First-principles data

1. tetragonal NbTiO<sub>4</sub> (I4<sub>1</sub>md, tetragonal): r²SCAN+U average volume per atom 11.4 Å3/atom
2. monoclinic ThCN (C2/m, monoclinic): DFT (r2SCAN) average volume per atom 17.0 Å3/atom
3. Cs4HgCdSn2 (C2/m): r²SCAN+rVV10 average volume per atom 44.7 Å3/atom
4. Si7C (P-43m): DFT (r2SCAN) average volume per atom 17.3 Å3/atom
5. hexagonal TaC (P6<sub>3</sub>/mmc, hexagonal): DFT (r2SCAN) average volume per atom 11.4 Å3/atom [experimental value: TaC (Fm-3m): volume 11.04 Å³/atom (diffraction)]
6. tetragonal W<sub>3</sub>Lu<sub>2</sub>O<sub>12</sub> (P-42<sub>1</sub>m, tetragonal): r²SCANh average volume per atom 16.3 Å3/atom
7. orthorhombic HgCaO<sub>2</sub> (Cmcm, orthorhombic): r²SCAN0 average volume per atom 20.7 Å3/atom
8. tetragonal Bi<sub>2</sub>Hg<sub>2</sub>Sr (I4<sub>1</sub>/amd, tetragonal): DFT (r2SCAN) average volume per atom 37.1 Å3/atom
9. monoclinic Ba<sub>2</sub>WO<sub>6</sub> (P2<sub>1</sub>/c, monoclinic): r²SCAN+rVV10 average volume per atom 17.8 Å3/atom
10. T2-Al<sub>2</sub>MgC<sub>2</sub>: DFT (r2SCAN) average volume per atom 11.4 Å3/atom [experimental value: volume 11.49 Å³/atom (298 K, diffraction)]
11. tetragonal Ta<sub>2</sub>HfSb (P4<sub>2</sub>/mmc, tetragonal): r²SCAN+rVV10 average volume per atom 19.0 Å3/atom
12. triclinic HoNaF<sub>4</sub> (P-1, triclinic): r²SCAN0 average volume per atom 13.7 Å3/atom
13. NaCaTa2O6 (Pmn21): DFT (r2SCAN) average volume per atom 12.0 Å3/atom
14. orthorhombic WMg<sub>6</sub>O<sub>8</sub> (Cmmm, orthorhombic): DFT (r2SCAN) average volume per atom 10.1 Å3/atom
15. rhombohedral BiNF (R3m, rhombohedral): r²SCAN+rVV10 average volume per atom 14.7 Å3/atom
16. hexagonal ordered Hg<sub>0.25</sub>Cd<sub>0.75</sub>Se (P6<sub>3</sub>mc, hexagonal): r²SCAN+rVV10 average volume per atom 28.6 Å3/atom
17. cubic Pt<sub>2</sub>Pr<sub>2</sub>O<sub>7</sub> (Fd-3m, cubic): r²SCAN+rVV10 average volume per atom 13.0 Å3/atom
18. trigonal ULi<sub>2</sub>P<sub>2</sub> (P-3m1, trigonal): r²SCAN+rVV10 average volume per atom 18.9 Å3/atom
19. hexagonal Sc<sub>3</sub>YB<sub>8</sub> (P6/mmm, hexagonal): DFT (r2SCAN) average volume per atom 10.5 Å3/atom
20. NF3 (Fd-3): r²SCAN+rVV10 average volume per atom 16.2 Å3/atom
21. wurtzite-stannite SnHgAg<sub>2</sub>S<sub>4</sub>: HSE06+D3 average volume per atom 23.8 Å3/atom
22. Ba9Mn7O21 (R-3c): DFT (r2SCAN) average volume per atom 14.6 Å3/atom
23. triclinic TcReTl<sub>2</sub>S<sub>4</sub> (P1, triclinic): r²SCAN+rVV10 average volume per atom 22.8 Å3/atom
24. tetragonal GaPd<sub>2</sub>Li (I4/mmm, tetragonal): DFT (r2SCAN) average volume per atom 13.5 Å3/atom
25. orthorhombic Al<sub>8</sub>Sc<sub>3</sub>Ge (Cmmm, orthorhombic), NM calculation: DFT (r2SCAN) average volume per atom 17.1 Å3/atom
26. orthorhombic InAsS (Pnma, orthorhombic): r²SCAN+rVV10 average volume per atom 24.4 Å3/atom
27. SnGe2Si (I-42d): DFT (r2SCAN) average volume per atom 24.6 Å3/atom
28. Cs3Ag (P-62m): DFT (r2SCAN) average volume per atom 85.3 Å3/atom
29. hexagonal BaLiSb (P6<sub>3</sub>/mmc, hexagonal): r²SCAN+rVV10 average volume per atom 31.7 Å3/atom [experimental value: volume 31.22 Å³/atom (293 K, diffraction)]
30. cassiterite (SnO<sub>2</sub>): r²SCANh average volume per atom 11.9 Å3/atom [experimental value: volume 11.91 Å³/atom (diffraction)]
31. orthorhombic ReNbS<sub>4</sub> (Pmma, orthorhombic): HSE06+D3 average volume per atom 17.0 Å3/atom
32. cubic Mo<sub>2</sub>TiGe (Fm-3m, cubic): DFT (PBEsol) average volume per atom 14.9 Å3/atom